Within DFT-HSE06, wolframite-type MgMoO4 (space group P2/c) is found to have a computed direct band gap of 3.95 eV. Measurements on MgMoO4 (C2/m) find an optical gap of 4.97 eV (the energy at which the edge's Urbach tails converge, from 100 to 500 K, by optical absorption, on a single crystal). Within r²SCAN+rVV10, TlSc$_2$InSe$_4$ (0001) (space group R$\bar{3}$m) (alternative termination) (remark: may be polar) is found to have a surface energy γ of 0.65 J m-2. Si: the Si(001) surface with 6 O added, structure 6d1ec9 was studied in DFT-r2SCAN, where its energy change from the start equals -8.18 eV. Within DFT-r2SCAN, layered LiCoO2 (space group R-3m) is found to have a computed direct band gap of 1.96 eV. Sn2SF2 (space group P-3m1) was studied in DFT-r2SCAN, where its ρ$_{calc}$ equals 5.14 g cm⁻³ and its cohesive energy equals 3.72 eV/atom. Au$_2$ZrAl (space group Fm$\bar{3}$m) was studied in DFT-r2SCAN, where its volume equals 18.1 Å3/atom. Within r²SCAN with spin-orbit coupling, TlAlO2 (space group R32) is found to have a valence-band-edge spin splitting calculated with r²SCAN of 0.000 meV, a valence-band-edge Rashba constant calculated with r²SCAN of 0.00 eV Å, a r²SCAN spin-splitting energy ΔE at the CBM of 94 meV and a valley splitting at the valence band maximum (r2SCAN) of 0.000 meV. Ca2GaTaO6 (space group P21/c) was studied in DFT-r2SCAN, where its computed direct band gap equals 5.06 eV. Within DFT-r2SCAN, TlBi(AsO4)2 (space group I-4) is found to have a volume of 12.2 Å3/atom. Within DFT-HSE06, ordered Sc$_{0.25}$Ga$_{0.75}$N (space group P3m1) is found to have a formation energy from the elements of -0.82 eV/atom. MeB(SMe)2 at 350 °C was studied in B3LYP-D3(BJ) saddle energies with OrbMol vibrations in transition-state theory and a hole-coating simulation, where its log10 of the saturation exposure for the hole, in Pa·s equals 6.65. Within DFT-r2SCAN, the (10-11) surface of Zr5Ga4 (space group P63/mcm) is found to have a surface energy γ of 1.79 J m-2. V$_2$Mo$_2$O$_{11}$ (space group Imm2) was studied in r²SCAN+rVV10, where its ρ$_{calc}$ equals 4.24 g cm⁻³, its decomposition energy ΔE$_d$ (compound minus competing phases) equals 34 meV per atom and its cohesive energy equals 5.80 eV/atom. ⅔ CN + ⅓ Sb on the Si face of 3C-SiC(111) was studied in VASP (PBE) (remark: counted from the hydrogen-terminated face), where its induced surface stress equals -5.65 N/m. Within DFT-r2SCAN, Ba$_3$Sb$_2$O$_3$ (space group P6$_3$mc) is found to have a formation energy from the elements of -2.09 eV/atom. BaBiO$_2$I (space group P4/nmm) was studied in DFT-HSE06, where its computed bandgap equals 2.10 eV. BaCu$_2$AsF (space group R$\bar{3}$m) was studied in DFT-HSE06, where its net magnetic moment μ equals 0.00 μB/atom. BaLa$_4$Cu$_5$O$_{15}$ (space group P4/m) was studied in DFT-r2SCAN, where its ρ$_{calc}$ equals 7.23 g cm⁻³, its decomposition energy ΔE$_d$ (compound minus competing phases) equals 20 meV per atom, its cohesive energy equals 5.32 eV/atom and its electronic density of states at the Fermi level N(E$_F$) equals 0.21 per eV per atom. Within RPBE, NaLi$_2$ (10$\bar{1}$0) (space group P6$_3$/mmc) is found to have a RPBE activation energy for NH$_3$ dissociation from the gas phase of 0.71 eV, a RPBE energy barrier for NH$_3$ dissociation from the molecularly adsorbed state of 1.29 eV, a RPBE transition-state energy for NH$_3$ dissociation of 0.71 eV, a ΔE$_{ads}$ of undissociated NH$_3$ at the RPBE level of -0.58 eV and a DFT-RPBE energy of side-by-side NH$_3$ dissociation products of -1.17 eV. the Br–Si–O–Si–CN dimer configuration under +0.5% strain was studied in Quantum ESPRESSO (PBE, equivalent core), where its N 1s BE shift equals -1.50 eV, its left-atom Si 2p BE shift equals 1.48 eV and its Si(2p) core-electron binding energy shift at the right atom equals 1.54 eV. Within r²SCAN+U, NaAgCrO$_5$ (space group C2/c) is found to have a formation energy from the elements of -1.28 eV/atom. Within VASP (PBEsol), tantalum-doped WSe$_2$ with a dopant concentration of 10^17.1 cm⁻³, annealed at 425 °C after growth at 600 °C, an anion share of 0.3 and a hydrogen partial pressure of 10^−3.5 bar is found to have a log10 of the free hole concentration p in cm⁻³ of 17.02, an E$_A$ − E$_V$ of 0.0789 eV, a base-10 logarithm of the equilibrium solubility in cm⁻³ of 20.89 and a supersaturation in energy terms of -1.18 eV. Ta2In2C (space group P-3m1) was studied in DFT-r2SCAN, where its formation energy from the elements equals -0.23 eV/atom. Pd$_2$TlPb$_4$Bi (space group Cc) was studied in r²SCAN+rVV10, where its net magnetic moment μ equals 0.00 μB/atom.